rVV10 run on 3R-niobium(IV) selenide finished: lowest zone-centre optic mode frequency (negative when imaginary) = 123.1 cm^-1
optB86b-vdW run on MgZn2Se3 (P3m1) finished: V/N = 24.1 Å^3/atom
HSE06 hybrid DFT run on Pt2AuZn3 (P4/mmm), at 3 GPa finished: near-Fermi-level density of states (DOS, window half-width ≈ 0.2 eV) = 0.196 states/eV per atom
optB86b-vdW run on Li2AuGe (F-43m) finished: V/N = 14.9 Å^3/atom; vs measured: volume = 14.68 Å³/atom (diffraction)
BEEF-vdW run on ScRh2Ni (P4/mmm) finished: near-Fermi-level density of states (DOS, window half-width ≈ 0.2 eV) = 1.186 states/eV per atom, average Fermi velocity = 3.092 10⁵ m/s, G_VRH = 71.80 GPa, modulus of elasticity (Hill average) = 187.9 GPa, elastic stiffness constant C11 = 230.2 GPa, elastic stiffness constant C12 = 119.0 GPa
r2SCAN meta-GGA run on rhombohedral perovskite lanthanum gallium oxide, biaxially strained by +1.2% in the (0001) plane finished: lattice parameter a = 5.597 angstrom, c = 13.25 angstrom, crystallographic density D_x = 7.111 g/cm³, ⟨d_NN⟩ = 2.080 angstrom, minimum distance from La to its nearest neighbors = 2.440 angstrom, d_max from La to its first coordination shell = 2.440 angstrom; vs measured: unstrained LaGaO3 (perovskite, Pnma): density = 7.208 g/cm³ (from unit-cell volume); unstrained LaGaO3 (trigonal, R-3c): a = 5.543, c = 13.437 Å
PET-OMat-S (machine-learned potential) run on MnPtNi2 (I-4m2) finished: V/N = 12.5 Å^3/atom
HISS run on Zr2PdNi3Al2 (P3m1) finished: near-Fermi-level density of states (DOS, window half-width ≈ 0.2 eV) = 0.484 states/eV per atom
DFT (PBEsol) run on paramontroseite VO2 (Pnma), +5.4% shear strain between [001] and [100] finished: near-Fermi-level density of states (DOS, window half-width ≈ 0.4 eV) = 0.516 states/eV per atom, electron spin polarization in an energy window around E_F = 85.33 %, highest spin moment of any atom = 0.843 μB, elastic strain energy = 4.619 meV atom⁻¹, tangential stress = 2.591 GPa
PET-OMat-S (machine-learned potential) run on RuGe2Al6 (P-62m) finished: G_VRH = 21.08 GPa, modulus of elasticity (Hill average) = 58.24 GPa, elastic stiffness constant C11 = 125.3 GPa, elastic stiffness constant C12 = 88.90 GPa, elastic stiffness constant C13 = 52.80 GPa, elastic stiffness constant C33 = 109.8 GPa
DFT-LDA run on Ba2LaNbO6 (R-3) (remark: doubtful: it includes the strain energy of another functional's geometry) finished: heat of formation = -3.35 eV/atom
DFT (PBEsol) run on SnSi2 (C2/m), constrained to the GeSi2 lattice finished: near-Fermi-level density of states (DOS, window half-width ≈ 0.2 eV) = 0.044 states/eV per atom
DFT-LDA run on fluorite-type nickel disilicide finished: lowest zone-centre optic mode frequency (negative when imaginary) = 313.9 cm^-1
r2SCAN meta-GGA run on TaPdGe (P-6m2) finished: phonon-limited basal-plane resistivity at 300 K = 64.89 uOhm cm, c-axis resistivity due to electron-phonon scattering at 300 K = 57.78 uOhm cm, λ_ep = 0.942, mean free path l_e of conduction electrons at 300 K = 2.288 nm
HSE06 hybrid DFT run on BaAgO2 (P4/mmm) finished: V/N = 16.7 Å^3/atom
LDA (VWN) run on Zn2CdSe3 (Cmc2_1) (remark: doubtful: it includes the strain energy of another functional's geometry) finished: enthalpy of mixing ΔH_mix from the P63mc end members CdSe and ZnSe = 1.842 meV atom⁻¹
DSH run on LaLu3O6 (R3), constrained to the LaY3O6 lattice finished: computed band gap = 6.78 eV
DFT (PBEsol) run on Y3AlN4 (R3m) finished: V/N = 16.0 Å^3/atom
SevenNet-l3i5+D3(BJ) (machine-learned potential) run on Ba2PbF6 (Immm) finished: G_VRH = 23.73 GPa, modulus of elasticity (Hill average) = 63.17 GPa, Poisson's ratio (Voigt–Reuss–Hill average) = 0.331, polycrystalline longitudinal elastic wave velocity v_l = 4.067 km s⁻¹, speed of sound (shear waves, polycrystal) = 2.044 km s⁻¹, Θ_D (elastic) = 254.2 K
vdW-DF2 run on SrSnTeO6 (P312) finished: computed band gap = 1.99 eV
DFT (PBEsol) run on hexagonal MnPtGa (P6_3/mmc) finished: V/N = 14.2 Å^3/atom; vs measured: volume = 15.08 Å³/atom (diffraction)
r2SCAN+D4 run on LiAg2BiCl6 (R3) (remark: without LO-TO splitting) finished: highest-frequency Γ mode without LO–TO splitting = 259 cm^-1
GAM run on NaIrSe2 (P-3m1) finished: Θ_D (elastic) = 239.0 K
evGW@r2SCAN run on NaAlAsH (P6_3mc) finished: computed direct gap E_g,dir = 4.239 eV
HSE06 hybrid DFT run on Pb3ZnSeTe3 (Pm) finished: computed direct gap E_g,dir = 1.481 eV, m_h* (harmonic average over directions) = 0.542 m0
HSE06+D3(BJ) run on BiTeBr (P21/m) finished: V/N = 33.7 Å^3/atom
DFT (PBEsol) run on bismuth oxyselenide (I4/mmm) (remark: without LO-TO splitting) finished: highest-frequency Γ mode without LO–TO splitting = 431 cm^-1
MACE-MPA-0 (machine-learned potential) run on Li2TlAsS4 (I-42m) finished: V/N = 23.1 Å^3/atom
r2SCAN meta-GGA run on Au2ZnSiTe4 (I-4), constrained to the Ag2ZnSiTe4 lattice (remark: without LO-TO splitting) finished: highest-frequency Γ mode without LO–TO splitting = 313 cm^-1
r2SCAN-L run on Mg4NiRh (Cmmm), biaxially strained by -3% in the (010) plane finished: V/N = 15.9 Å^3/atom
DFT (PBEsol) run on RuAg3 (P-6m2), on the lattice of RuRh3 finished: computed band gap = 0.00 eV
PET-OMAD-S (machine-learned potential) run on Be4IrGa (F-43m) finished: polycrystalline longitudinal elastic wave velocity v_l = 6.233 km s⁻¹, speed of sound (shear waves, polycrystal) = 3.809 km s⁻¹, Θ_D (elastic) = 590.5 K